According to r2SCAN+U, the Ba 3d5/2 core level of Ba2VO4 (space group P21/c) has an electron binding energy with the valence band edge Ev taken as zero of 779.22 eV.

At the r2SCAN level, CrSi2 (space group Fddd, #70) shows a mean phonon frequency ⟨ω⟩ for Cr atoms of 301 1/cm and a mean phonon frequency ⟨ω⟩ for Si atoms of 342 1/cm.

According to HSE06 + spin-orbit coupling, valence-band holes in MgSb2Te4 (space group R-3m, #166) has a Seebeck coefficient S at T = 900 K and doping concentration 1e+18 cm⁻³ of -55 μV K⁻¹, a Seebeck coefficient S at T = 900 K and doping concentration 1e+19 cm⁻³ of 314 μV K⁻¹, a Seebeck coefficient S at T = 900 K and doping concentration 1e+20 cm⁻³ of 201 μV K⁻¹ and a Seebeck coefficient S at T = 900 K and doping concentration 1e+21 cm⁻³ of 141 μV K⁻¹.

According to r2SCAN+rVV10, La4N2Se3 (space group C2/c, #15) has a nearest-neighbour La–N distance of 2.35 Å and a nearest-neighbour La–Se distance of 3.06 Å.

At the r2SCAN level, Au2SrO4 (space group I4_1/a, #88) shows a highest LO frequency of the IR-active modes of 674 1/cm.

According to r2SCAN+rVV10, γ-GeSe (space group P63mc) has a root-mean-square displacement of Ge along one axis at 298 K of 0.134 Å and a root-mean-square displacement of Se along one axis at 298 K of 0.131 Å.

According to r2SCAN, BaCN2 (space group R-3m, #166) (remark: without LO-TO splitting) has a maximum zone-center phonon frequency (no LO-TO splitting) of 2002 1/cm. Experiment gives BaCN2 (tetragonal, I4/mcm) a highest zone-centre phonon of 1960 cm⁻¹ (powder, FT-IR).

At the r2SCAN + spin-orbit coupling level, valence-band holes in MgZrS3O12 (space group R3c, #161) (remark: The holes are so heavy that they may hop rather than move in bands, which the calculation assumes) shows a maximum power factor per unit relaxation time (PF/τ) at room temperature of 3.8 ×10¹⁰ W/(m K² s), a maximum power factor per unit relaxation time (PF/τ) at 600 K of 5.2 ×10¹⁰ W/(m K² s) and a maximum power factor per unit relaxation time (PF/τ) at 900 K of 5.0 ×10¹⁰ W/(m K² s).

At the PBEsol + spin-orbit coupling level, Ca2Pt2Cd (space group Immm) shows a ħω_p,a of 5.4 eV, a b-axis plasma energy of 4.4 eV and a c-axis plasma frequency of 4.0 eV.

According to r2SCAN, BaBiO5As (space group P-1, #2) (at T = 600 K) has a lattice thermal conductivity along the a axis of 1.3 W m-1 K-1, a κL,b of 1.5 W m-1 K-1 and a phonon thermal conductivity parallel to c of 1.1 W m-1 K-1.

At the r2SCAN+U + spin-orbit coupling level, Ni3Ba2O8 (space group C2/m, #12) (remark: The undoped crystal's own electrons and holes change the coefficient by 10 μV/K or more up to 10¹⁸ per cm³ at 600 K and up to 10¹⁹ at 900 K, and the second set's often at heavier doping and lower temperature too. Those values hang on the gap, and on giving electrons and holes the same relaxation time. HSE06 gives these bands a gap of 2.23 eV) shows a largest principal value of the undoped σ/τ tensor at 600 K of 0.0021 ×10¹⁸ per Ω m s, a largest principal value of the undoped σ/τ tensor at 900 K of 0.067 ×10¹⁸ per Ω m s, a second-largest principal value of intrinsic σ/τ at 600 K of 0.0014 ×10¹⁸ per Ω m s, a second-largest principal value of intrinsic σ/τ at 900 K of 0.045 ×10¹⁸ per Ω m s, a smallest eigenvalue of the σ/τ tensor at zero doping and 600 K of 0.00027 ×10¹⁸ per Ω m s and a smallest eigenvalue of the σ/τ tensor at zero doping and 900 K of 0.0096 ×10¹⁸ per Ω m s.

At the r2SCAN+rVV10 level, SnAg2Se3 (space group Cmc2_1, #36) shows an energy of the nonpolar reference structure relative to the polar phase of 90.3 meV atom⁻¹.